Zr6FeTeS (space group P-6) by r²SCAN -> calculated band gap 0.00 eV
Fe2OTe (space group P21/m), on the lattice of Co2OTe by GGA-PBE -> calculated band gap 0.00 eV
4H-SiC (space group P63mc), -3% biaxial strain in the (0001) plane by HSE06@PBE -> calculated band gap 2.90 eV; vs lab value: unstrained SiC (4H, P63mc): band gap = 3.26 eV (below 5 K)
CrSi (space group Pm-3m) by SCAN -> calculated band gap 0.00 eV; vs lab value: CrSi (P213): band gap = 0 eV (metallic, no gap)
TiMgO3 (space group P4mm) by revPBE -> calculated band gap 2.97 eV; vs lab value: TiMgO3 (geikielite, R-3): band gap = 3.7 eV
ZnO, freestanding sheet by DFT-LDA -> calculated band gap 0.73 eV
In2NAs (space group P3m1), +1% biaxial strain in the (0001) plane by GGA-PBE -> calculated band gap 0.00 eV
Ga3AlN4 (space group Pm), -2% biaxial strain in the (001) plane by GLLB-SC -> calculated band gap 4.10 eV; vs lab value: Ga3AlN4 (alloy, P63mc): band gap = 3.95 eV (film, 106 nm, 300 K, spectroscopic ellipsometry)
Pb2ZrHfO6 (space group R3m) by GW (G0W0 from PBE) -> calculated band gap 3.52 eV
ZrSe2, freestanding sheet, on the lattice of PtSe2 by r²SCAN -> calculated band gap 0.52 eV
alpha-Si3N4 (space group P31c) by HSE06@PBE -> calculated band gap 6.13 eV; vs lab value: optical gap = 5.6 eV (powder, diffuse reflectance edge)
SnPbO3 (space group P4mm) by r²SCAN -> calculated band gap 1.97 eV; vs lab value: SnPbO3 (Fd-3m): band gap = 2.8 eV (powder, UV-vis diffuse reflectance)
VMo2TiTe8 (space group Pm), -3.6% biaxial strain in the (001) plane by PBE+D3(BJ) -> calculated band gap 0.00 eV
MnNaKF4 (space group Amm2) by r²SCAN -> calculated band gap 2.58 eV
BiYO2Te (space group I4mm), +1.6% uniaxial strain along [100] by HSE06@PBE -> calculated band gap 1.40 eV
CdCl2, freestanding sheet by HSE06@PBE -> calculated band gap 5.29 eV